Calculations on trigonal Hf2ZrCN2 [P-3m1, no. 164] with PBE yield an E_form of -1.55 eV per atom.
With PBE, we obtain for tetragonal Zr3VN4 [P4/mmm, no. 123] a density of states within about 0.4 eV of the Fermi energy of 0.290 states/eV per atom and a largest atomic spin magnetic moment of 1.922 μ_B.
With PBE+D3, we obtain for monoclinic Bi2Sb2Se3Te3 [Cm, no. 8] (remark: doubtful: the gap is so narrow that the bands may be inverted) a me* of 0.18 m_e.
With PBE+D3(BJ), we obtain for germanium on the gallium site (Ge_Ga) (site 1 of 4) in trigonal Ga4Se3S [P3m1, no. 156] (1 out of 16) a lattice constant a of 3.754 Å, a cell parameter along the c axis of 15.88 Å, an average distance from the dopant site to its 4 nearest neighbors of 2.478 Å and a change in cell volume per atom of 0.580 %.
Calculations on rhombohedral Zn2STe(11-20) surface [R3m, no. 160] (4.0 Å slab) with PBE yield a VBM depth below vacuum of 5.75 eV.
With PBEsol, we obtain for tetragonal NiSi2 [I4/mcm, no. 140] a density of states within about 0.2 eV of the Fermi energy of 0.301 states/eV per atom.
Calculations on a neutral silicon-site vacancy (V_Si) (site 2 of 2) in 6R-CaSi2 (24-atom simulation cell) with MS2 yield a density of states within about 0.4 eV of the Fermi energy of 0.220 states/eV per atom.
Calculations on AlBN2 [P-4m2] with LDA yield a frequency of the highest optical mode at Γ in the computed cell of 952.3 cm^-1.
With RPBE, we obtain for nitrogen on the oxygen site (N_O) in rhombohedral MgZnO2 [R-3m, no. 166] (+2.4% biaxial strain in the (0001) plane (cubic {111}), 1 in 14 substituted) a M_tot per cell of 1 μ_B and a largest atomic spin magnetic moment of 0.461 μ_B.
With PBE, we obtain for orthorhombic TiPdSi2(010) surface [Pmc2_1, no. 26] (9.5 Å slab) an electron work function of 4.64 eV.
Calculations on neutral interstitial hydrogen (H_i) in tetragonal MgGaN [P4/nmm, no. 129] (24-atom simulation cell) with PBEsol (remark: doubtful) yield a density of states within about 0.4 eV of the Fermi energy of 0.098 states/eV per atom.
Calculations on tetragonal MgZnSe2(110) surface [P4/mmm, no. 123] (10.9 Å slab) with PBE yield a specific surface energy of 0.20 J m⁻².
Calculations on rhombohedral Co3PtPd8Ni4 [R3m, no. 160] with MACE-MPA-0 (machine-learned potential) yield an E_form of 0.06 eV per atom.
Calculations on Ga substituting for Ge in CaGeN2 [I-42d] (1 in 8) with PBE (remark: doubtful: it includes the strain energy of another functional's geometry) yield an energy of substitution of 1.06 eV.
With PET-OMat-S (machine-learned potential), we obtain for orthorhombic Cs2Rb [Fmmm, no. 69] an E_form of -0.01 eV per atom.
With PBE, we obtain for a neutral Zr vacancy (site 3 of 3) in Zr5C2N3 [R-3m] (40-atom cell) a mean radial shift ⟨Δr⟩ of the defect's first neighbours (negative if inward) of 0.117 Å and a max. displacement of host atoms of 0.117 Å.
Calculations on moncheite (PtTe2) with SevenNet-l3i5 (machine-learned potential) yield an E_form of -0.43 eV per atom. Experimentally, PtTe2 (P-3m1) has a formation enthalpy of -81 kJ/mol (powder, 298.15 K, calorimetry).
With PBEsol, we obtain for monoclinic BPS2O2 [C2, no. 5] a D_calc of 2.558 g/cm³, an average nearest-neighbour interatomic distance of 1.646 Å, a lattice constant a of 6.915 Å, a lattice constant b of 7.612 Å, a cell parameter along the c axis of 4.409 Å and a cell angle beta (conventional cell) of 129.5 °.
Calculations on orthorhombic HfTiN [Cmmm, no. 65] with PBEsol yield an atomic volume of 13.5 Å³/atom.
With AM05, we obtain for vanadium on the cadmium site in trigonal CdHgSTe [P3m1, no. 156] (with 11.1% vanadium and +0.8% equibiaxial strain parallel to (0001) in the ordered crystal's frame) (remark: doubtful: the moment doesn't fit the electron count, so bands are partly filled on this k-mesh) a M_tot per cell of 2.251 μ_B and a largest atomic spin magnetic moment of 1.933 μ_B.
Calculations on Ta3MoCo2 [Fmm2] with EAM (force field) yield an atomic volume of 15.2 Å³/atom.
With PBE, we obtain for gold on the platinum site (Au_Pt) in L11 PtPd [R-3m, no. 166] (1 out of 16) a lattice constant a of 2.791 Å, a cell parameter along the c axis of 13.76 Å, an average distance from the dopant site to its 12 nearest neighbors of 2.817 Å and a change in cell volume per atom of 0.484 %.
Calculations on ZrRuN2 [R-3m] with PBEsol yield an E_form of -0.91 eV per atom.
Calculations on a neutral H vacancy in fluorite-type LuH2 [Fm-3m] (24-atom cell) with PBEsol yield a density of states within about 0.4 eV of the Fermi energy of 0.235 states/eV per atom.
Calculations on HfSnS2Se2 [Cm] with LDA yield an E_form of -0.97 eV per atom.
With SevenNet-l3i5 (machine-learned potential), we obtain for orthorhombic ScAl2InN4 [Cmmm, no. 65] (remark: doubtful: the cell and its end members may not have kept one structure) a mixing energy relative to Sc3InN4 and Al3InN4 in the Cmmm structure of 104.7 meV/atom.
Calculations on orthorhombic Ag3Sb [Pmmn, no. 59] with PBEsol yield a density of states within about 0.4 eV of the Fermi energy of 0.241 states/eV per atom.
With PBE+rVV10L, we obtain for hexagonal LiHg3 [P6_3/mmc, no. 194] (biaxially strained by +1.2% in the (0001) plane) a density of states within about 0.4 eV of the Fermi energy of 0.290 states/eV per atom.
Calculations on the neutral cadmium self-interstitial (Cd_i) in monoclinic Cd3Hg3STe5 [Cm, no. 8] (36-atom simulation cell) with r2SCAN yield a max. displacement of host atoms of 3.066 Å.
With HSE06, we obtain for the (100) surface of MnSeO3 [Pnma] (9.0 Å film) (remark: not the ground state) a calculated VBM–CBM gap of 3.67 eV.
Calculations on a sheet of rhombohedral Sn2GeSe6 [R-3, no. 148] (layer count 3) with MS2 yield a VBM depth below vacuum of 5.99 eV.
Calculations on a sheet of rhombohedral SbI3 [R-3] (3 layers) with HSE06 yield a VBM depth below vacuum of 6.45 eV.